DFT-PBEsol predicts that SrIn4Bi2 in C2/m (on the lattice of BaIn4Bi2) has a mean nearest-neighbour distance of 3.275 angstrom and an average distance from the Sr site to its 12 nearest neighbors of 3.576 angstrom. rev-vdW-DF2 predicts that Ba3SrHf2S8 in C2 has an atomic volume of 30.2 A^3/atom. DFT-r2SCAN predicts that monoclinic aluminum orthoniobate in C2/m has a unit-cell parameter a of 12.13 angstrom, a lattice parameter b of 3.767 angstrom, a cell parameter along the c axis of 6.482 angstrom, a crystal density of 4.329 g/cc, a mean nearest-neighbour distance of 1.859 angstrom and a β angle of the conventional unit cell of 107.8 degrees. In the lab, it shows a = 12.156, b = 3.735, c = 6.489 Å (X-ray powder diffraction, on the paper's own axes). DFT-r2SCAN gives Ag1 Ba1 Ca1 Cu1 in Amm2 (on the lattice of BaCaAuAg) a λ of 0.361 and an electron MFP at 300 K of 7.157 nm. DFT-r2SCAN gives LaBiGa2O6 in R3 a formation energy of -2.30 eV/atom. DFT-PBEsol predicts that RhBiS in P213 (remark: doubtful: two programs disagree under PBEsol) has an atomic volume of 19.1 A^3/atom. HSE12s gives YAg2Ga2 in I4/mmm (remark: without LO-TO splitting) a highest optical phonon frequency at Γ of 247 1/cm. DFT-HSE06 predicts that YPt in Pm-3m has an atomic volume of 21.1 A^3/atom.